First-principles data

| formula | symmetry | system | functional | remark | theoretical band-gap energy [eV] | experiment |
|---|---|---|---|---|---|---|
| ordered Hf<sub>0.5</sub>Zr<sub>0.5</sub>O<sub>2</sub> | Cmmm | - | PBE0@PBE | - | 6.40 | - |
| KBe<sub>2</sub>BO<sub>3</sub>F<sub>2</sub> | R32 | C2 starting geometry | PBE0@PBE | - | 8.83 | optical gap 8.45 eV (UV absorption edge) |
| LiSbO<sub>3</sub> | R-3 | biaxial ε<sub>∥</sub> = -4.5%, (11-20) plane | HSE06@PBE | - | 4.54 | - |
| ordered Zr<sub>0.5</sub>Ti<sub>0.5</sub>I<sub>4</sub> | C2 | biaxial ε<sub>∥</sub> = -1.5%, (100) plane | HSE | - | 1.93 | - |
| Ba<sub>2</sub>ZrTiO<sub>6</sub> | Amm2 | - | B3LYP | - | 4.60 | Ba2ZrTiO6 (alloy, Pm-3m): band gap 3.3 eV (diffuse reflectance) |
| ordered Hg<sub>0.5</sub>Zn<sub>0.5</sub>S | P3m1 | biaxial ε<sub>∥</sub> = -1%, (10-10) plane | HSE06@PBE | - | 1.47 | - |
| AuGaTe<sub>2</sub> | P4/mmm | P4/mmm ordering, 50% unlike pairs | GGA-PBEsol | - | 0.00 | - |
| SnCdO2 | P21/m | on the lattice of SnZnO2 | r2SCAN+rVV10 | - | 0.19 | - |
| MgCd<sub>2</sub>STe<sub>2</sub> | Imm2 | biaxial ε<sub>∥</sub> = +3%, (100) plane | HSE06@PBE | - | 1.20 | - |
| AlB3N2P2 | P3m1 | +2.4% biaxial strain in the (0001) plane, other dimensions held | r2SCAN+D3(BJ) | - | 0.00 | - |
| Ge<sub>4</sub>S<sub>2</sub>SeTe | Pm | Pm ordering, 22% unlike pairs | HSE | - | 0.94 | - |
| Pb<sub>2</sub>ZrTiO<sub>6</sub> | P4mm | - | HSEsol | - | 3.40 | - |
| enargite-type Cu<sub>3</sub>PSe<sub>4</sub> | - | - | r²SCAN | - | 0.36 | band gap 1.35 eV (optical band gap) |
| ordered NbS<sub>1.5</sub>Se<sub>0.5</sub> | P3m1 | biaxial ε<sub>∥</sub> = -1%, (0001) plane | PBE+D3(BJ) | - | 0.00 | - |
| Cu2CdTiTe4 | I-42m | +1% uniaxial strain along [110], other dimensions held | GGA-PBE | - | 0.29 | - |
| Se | P3121 | -1% biaxial strain in the (0001) plane | r2SCAN+D3(BJ) | doubtful: it relaxed to a cell whose proportions differ from the given one's by over 8% | 1.02 | unstrained Se (P3121): band gap 1.85 eV (300 K) |
| ZnO | - | 8 GPa | GW (G0W0 from PBE) | - | 2.18 | ZnO (P63mc) at ambient pressure: band gap 3.37 eV (powder, 10 K, photoluminescence) |
| Ta<sub>5</sub>Pt<sub>3</sub>Si<sub>8</sub> | Pm | biaxial ε<sub>∥</sub> = +2.25%, (001) plane | r2SCAN+rVV10 | - | 0.00 | - |
| LaLuO<sub>3</sub> | P3m1 | uniaxial [11-20] strain of +0.75% | GGA-PBEsol | - | 4.14 | unstrained LaLuO3 (perovskite, Pnma): optical gap 5.6 eV |
| ordered Ga<sub>0.5</sub>Al<sub>0.5</sub>N | P4/mmm | - | revPBE | - | 1.24 | - |
| SnPtS<sub>3</sub>Se | P3m1 | biaxial ε<sub>∥</sub> = -2.4%, (0001) plane | GGA-PBE | - | 0.54 | - |
| SrGeO3 | R32 | - | HSE06@PBE | - | 2.78 | SrGeO3 (cubic perovskite, Pm-3m): band gap 2.7 eV |
| wurtzite InAs | P63mc | +2.4% biaxial strain in the (11-20) plane | GGA-PBEsol | - | 0.00 | InAs (wurtzite, P63mc): band gap 0.44 eV (nanostructure, 300 K, polarized photocurrent spectroscopy) |
| Ge3S2Se4 | - | sheet | r²SCAN | - | 0.33 | - |